[PET-MAD-S 1.6 (machine-learned potential)] LaZn3PAs2 (space group P-6m2): formation enthalpy = -0.46 eV per atom
[r²SCAN+rVV10] RuBr3 (space group P63/mcm), under biaxial strain of -1.2% in the (0001) plane: DOS within ~0.2 eV of EF = 0.694 states/eV per atom
[MACE-MPA-0 (machine-learned potential)] HfSiC2 (space group P3m1): V/N = 13.2 Å³/atom
[GGA-PBEsol] SnGe3Te4 (space group C2/m), under uniaxial strain of +1.6% in the [001] direction: ΔE vs. the undeformed cell = 1.363 meV atom⁻¹, uniaxial stress σ (positive in tension) = 0.908 GPa
[MACE-MPA-0 (machine-learned potential)] 4H-SiC (space group P63mc), +2.4% strain along the [1-100] axis, no transverse cell relaxation (remark: without LO-TO splitting): top zone-centre optical mode = 864 cm-1 [experiment: unstrained SiC (3-layer polytype, F-43m): highest zone-centre phonon 795 cm⁻¹ (Raman)]
[r²SCAN] Ti3HfCN3 (space group R3m): DOS within ~0.2 eV of EF = 0.350 states/eV per atom
[GGA-PBEsol] SbAlP2 (space group Cm): electron effective mass = 0.25 m0
[rVV10] Pb3TeO6 (space group Cmcm): electron effective mass = 0.66 m0
[GGA-PBE] WS2, sheet: lowest optical phonon frequency at Γ (imaginary shown as negative) = 289.4 cm-1
[GGA-PBE] Sr2ZrTiO6 (space group P4/mcc) (remark: doubtful): direction-averaged hole mass mh (harmonic mean) = 2.173 m0
[r²SCAN] WMoSe3Te, sheet (remark: doubtful): ionization potential (IP) = 5.51 eV
[GGA-PBEsol] perovskite-type RbNbO3 (space group Amm2): lowest optical phonon frequency at Γ (imaginary shown as negative) = 29.63 cm-1, orientationally averaged electronic relative permittivity εr,∞ = 5.382, directionally averaged long-wavelength refractive index = 2.320
[r²SCAN] fluorite-type CoSi2, under uniaxial strain of +2.4% in the [111] direction: V/N = 12.8 Å³/atom [experiment: unstrained CoSi2 (Fm-3m): volume 12.87 Å³/atom (diffraction)]
[mBJ] Zn2MoWO8 (space group I-4): direction-averaged hole mass mh (harmonic mean) = 3.485 m0
[PW91] Li2NiZrO4 (space group C2/m): total magnetic moment per atom = 0.25 μB/atom
[HSE06@PBE] SnGeTe2 (space group R-3m), under biaxial strain of +0.8% in the (0001) plane: computed E_gap = 0.45 eV
[GGA-PBE] Fe6Zn2BN (space group P4/mmm): total magnetic moment per atom = 0.88 μB/atom
[GGA-PBEsol] Cd3SSeTe (space group P3m1): V/N = 28.7 Å³/atom
[MACE-MPA-0 (machine-learned potential)] Cu3Au-type Ni3Mn: aggregate compressional wave velocity VP = 6.221 km s⁻¹, polycrystalline transverse sound velocity = 3.450 km s⁻¹, Debye temperature derived from elastic moduli = 507.8 K
[r²SCAN] LaYAlGaO6 (space group R3), -3% biaxial strain in the (0001) plane: direction-averaged hole mass mh (harmonic mean) = 1.595 m0
[PET-MAD-S 1.6 (machine-learned potential)] cuprite (Cu2O): lowest optical phonon frequency at Γ (imaginary shown as negative) = 64.51 cm-1
[PBE+U] CaCoNbO5 (space group C2/c): V/N = 13.4 Å³/atom
[GGA-PBEsol] MnFePd3Ni3 (space group P-4m2), -1.6% biaxial strain in the (100) plane: V/N = 12.4 Å³/atom
[GGA-PBE] NbW (space group Cmmm): V/N = 16.9 Å³/atom
[GGA-PBE] rhombohedral BiFeO3, under uniaxial strain of -1.6% in the [0001] direction (remark: not the ground state): DOS within ~0.2 eV of EF = 0.605 states/eV per atom, spin polarisation in the vicinity of the Fermi level = -56.37 %, largest atomic spin magnetic moment = 2.994 μB [experiment: unstrained BiFeO3 (R3c): ordered moment 3.75 μB (for Fe)]
[MACE-MPA-0 (machine-learned potential)] Pb6SnSe7 (space group I4/mmm): V/N = 29.9 Å³/atom
[PET-OMAD-S (machine-learned potential)] SrBiO2I (space group Cmcm), under uniaxial strain of -0.5% in the [100] direction: V/N = 22.4 Å³/atom [experiment: unstrained SrBiO2I (Cmcm): volume 22.80 Å³/atom (diffraction)]
[GGA-PBEsol] TiNiGe2 (space group Pmn21): V/N = 14.3 Å³/atom
[rigid-ion Morse (force field)] Mg2SnSiO6 (space group R3): VRH shear modulus G = 74.30 GPa, E_VRH = 193.5 GPa, elastic stiffness constant C11 = 328.6 GPa, elastic stiffness constant C12 = 140.4 GPa, elastic stiffness constant C13 = 76.69 GPa, elastic stiffness constant C33 = 252.6 GPa
[GGA-PBE] Zn7S4Se3 (space group R3m): formation enthalpy = -0.78 eV per atom
[SCAN] Li2Ga (space group Cmcm), +1.5% biaxial strain in the (010) plane, other dimensions held: computed E_gap = 0.00 eV
[GGA-PBE] ZrTaCSi (space group P4/mmm): DOS within ~0.2 eV of EF = 0.397 states/eV per atom, Fermi velocity averaged over the Fermi surface = 5.558 10⁵ m/s